Computed values

According to LAK, B2 YRh has an atomic volume of 21 Å^3/atom. In experiments on it, the volume is 19.77 Å³/atom (diffraction).